Calculated properties

SrMnSi2 [I4/mmm] (at 2 GPa) was studied in PBE, where its atomic volume equals 20.6 A^3/atom.
Experiment gives LaAs (Fm-3m) a volume of 28.72 Å³/atom (diffraction). LaAs [#194] (optimized from the NiAs prototype) was studied in LAK, where its atomic volume equals 31.8 A^3/atom.
Within MACE-MPA-0 (machine-learned potential), Sc2Hf3C4O [#160] is found to have an atomic volume of 12.5 A^3/atom.
LuCdSn [F-43m] was studied in PBE, where its atomic volume equals 27.0 A^3/atom.